Calculated properties

In experiments on EuCuSeF (P4/nmm), the volume is 18.14 Å³/atom (diffraction).
Task: estimate the DFT (r2SCAN) result for tetragonal EuCuSeF (P4/nmm).
Answer: V/N 17.7 Å³/atom

Task: estimate the DFT (r2SCAN) result for rhombohedral Ni<sub>3</sub>Te<sub>2</sub>S<sub>2</sub> (R-3m).
Answer: V/N 18.1 Å³/atom

Q: What does DFT (r2SCAN) give for orthorhombic ruthenium monoboride (Cmcm)?
A: The V/N is 9.7 Å³/atom.

Experimentally, ThS2 (Pnma) has a volume of 22.29 Å³/atom (diffraction).
Task: estimate the r²SCAN+rVV10 result for hexagonal thorium disulfide (P6<sub>3</sub>mc).
Answer: V/N 28.6 Å³/atom

Q: What does DFT (r2SCAN) give for hexagonal WRe<sub>2</sub> (P6<sub>3</sub>/mmc) (spin polarisation off)?
A: The V/N is 15.6 Å³/atom.

Q: What does r²SCAN+rVV10 give for trigonal Gd<sub>2</sub>BrCl<sub>3</sub> (P-3m1)?
A: The V/N is 26.8 Å³/atom.

Q: What does r²SCAN+U give for cubic Hg<sub>2</sub>CrO<sub>4</sub> (Fd-3m)?
A: The V/N is 14.8 Å³/atom.

Task: estimate the r²SCAN+U result for tetragonal Cs<sub>4</sub>Ti<sub>3</sub>F<sub>13</sub> (I-4m2).
Answer: V/N 18.7 Å³/atom

Task: estimate the r²SCAN+U result for Cl6CsMoV (P3m1).
Answer: V/N 32.6 Å³/atom

Task: estimate the DFT (PBE) result for γ′-Ni<sub>3</sub>Ga.
Answer: V/N 11.5 Å³/atom

Task: estimate the DFT (r2SCAN) result for trigonal LiScBe<sub>2</sub>Si<sub>2</sub> (P-3m1).
Answer: V/N 13.4 Å³/atom

Task: estimate the DFT (r2SCAN) result for monoclinic iron(III) selenide (C2/m).
Answer: V/N 26.4 Å³/atom

Task: estimate the DFT (r2SCAN) result for double perovskite Ca<sub>2</sub>MnReO<sub>6</sub>.
Answer: V/N 11.7 Å³/atom

Task: estimate the DFT (r2SCAN) result for tetragonal Mn<sub>4</sub>Fe<sub>11</sub>Ga<sub>5</sub> (I4/m).
Answer: V/N 12.9 Å³/atom

Task: estimate the DFT (r2SCAN) result for tetragonal Mn<sub>2</sub>PtGa (I4/mmm).
Answer: V/N 14.6 Å³/atom

Q: What does r²SCAN+rVV10 give for orthorhombic Fr<sub>2</sub>SnAs<sub>2</sub> (Ibam)?
A: The V/N is 40.7 Å³/atom.

Q: What does DFT (r2SCAN) give for Ruddlesden-Popper SrGd<sub>2</sub>Al<sub>2</sub>O<sub>7</sub>?
A: The V/N is 11.3 Å³/atom.

Experiment gives BeBr2 (Ibam) a volume of 26.77 Å³/atom (diffraction).
Task: estimate the HSE06+D3 result for BeBr2 (Pca21).
Answer: V/N 24.4 Å³/atom

Q: What does DFT (r2SCAN) give for triclinic K<sub>2</sub>Pd<sub>3</sub>F<sub>12</sub> (P-1)?
A: The V/N is 14.3 Å³/atom.

Task: estimate the DFT (r2SCAN) result for tetragonal neptunium tetraboride (P4/mbm).
Answer: V/N 10.3 Å³/atom

Task: estimate the r²SCAN+U result for monoclinic RbMnCl<sub>4</sub> (Cm).
Answer: V/N 29.8 Å³/atom

Task: estimate the DFT (PBE) result for hexagonal Pa<sub>3</sub>USb<sub>5</sub> (P6<sub>3</sub>/mcm).
Answer: V/N 26.4 Å³/atom

Q: What does r²SCAN+rVV10 give for monoclinic Ag<sub>2</sub>PaF<sub>7</sub> (C2/c)?
A: The V/N is 13.1 Å³/atom.

Task: estimate the r²SCAN+D3 result for Sb3O6TeCl (Cm).
Answer: V/N 22.5 Å³/atom

Task: estimate the DFT (r2SCAN) result for tetragonal Tl<sub>2</sub>AgScF<sub>6</sub> (P-4m2).
Answer: V/N 18.1 Å³/atom

Task: estimate the DFT (r2SCAN) result for LiOs2Ir2 (P63/mmc).
Answer: V/N 13.9 Å³/atom

Task: estimate the DFT (r2SCAN) result for cubic Rb<sub>2</sub>LiYF<sub>6</sub> (Fm-3m).
Answer: V/N 15.5 Å³/atom

Q: What does hybrid DFT (HSE06) give for tetragonal HfCuGeO (P4/nmm) (spin polarisation off)?
A: The V/N is 14.3 Å³/atom.

Task: estimate the r²SCAN+rVV10 result for tetragonal Cs<sub>2</sub>WMn<sub>2</sub>As<sub>4</sub> (P4<sub>2</sub>/nnm).
Answer: V/N 29.4 Å³/atom

Task: estimate the DFT (r2SCAN) result for Li7AlO2(PO4)2 (P21).
Answer: V/N 9.8 Å³/atom

Q: What does r²SCAN+U give for trigonal BaFe<sub>2</sub>Si<sub>2</sub>O<sub>8</sub> (P31m)?
A: The V/N is 15.5 Å³/atom.

Task: estimate the r²SCAN+D4 result for monoclinic (HClO)(BrClO) (P2<sub>1</sub>).
Answer: V/N 22.6 Å³/atom